Calculated properties

Within PET-OMat-S (machine-learned potential), MgY$_{2}$Co$_{2}$ [Immm, no. 71] (external pressure of 1.5 GPa) is found to have a volume per atom of 19 Å³ per atom.
Within PET-OMat-S (machine-learned potential), Na2PbSnCl6 [R3] is found to have a volume per atom of 30 Å³ per atom.
YCo$_{2}$P$_{2}$ [I4/mmm, no. 139] (-2.4% (100) biaxial strain) was studied in OFR2, where its volume per atom equals 13 Å³ per atom.
zinc-blende HgSe [F-43m] (-0.5% uniaxial strain along [111]) was studied in r2SCAN meta-GGA, where its volume per atom equals 30 Å³ per atom. Measurements on unstrained HgSe (F-43m) find a volume of 28.07 Å³/atom (diffraction).
ordered Ga$_{0.75}$Al$_{0.25}$P$_{0.25}$As$_{0.75}$ [P3m1, no. 156] was studied in DFT (PBEsol), where its volume per atom equals 22 Å³ per atom.
Within HISS, LuTaP2 [P63/mmc] is found to have a volume per atom of 18 Å³ per atom.
Within SCAN0, SnHgS$_{2}$ [R$\bar{3}$m, no. 166] is found to have a volume per atom of 26 Å³ per atom.
LaBiO2Se [P21/m] (+1.5% uniaxial strain along [001]) was studied in r2SCAN meta-GGA, where its volume per atom equals 21 Å³ per atom.
ordered BaCaSi$_{0.5}$Ge$_{0.5}$Se$_{4}$ [Pm, no. 6] was studied in MACE-MPA-0 (machine-learned potential), where its volume per atom equals 30 Å³ per atom.
ordered Cs$_{1.5}$Rb$_{0.5}$S [P$\bar{4}$m2, no. 115] (external pressure of 0.5 GPa) was studied in DFT (PBEsol), where its volume per atom equals 41 Å³ per atom.
Within r2SCAN+D4, ordered SrAl$_{1.5}$Ga$_{0.5}$S$_{2}$Se$_{2}$ [Pm, no. 6] is found to have a volume per atom of 25 Å³ per atom.
Within r2SCAN+D3(BJ)+SOC, Hf$_{2}$RuCu [Fm$\bar{3}$m, no. 225] is found to have a volume per atom of 17 Å³ per atom.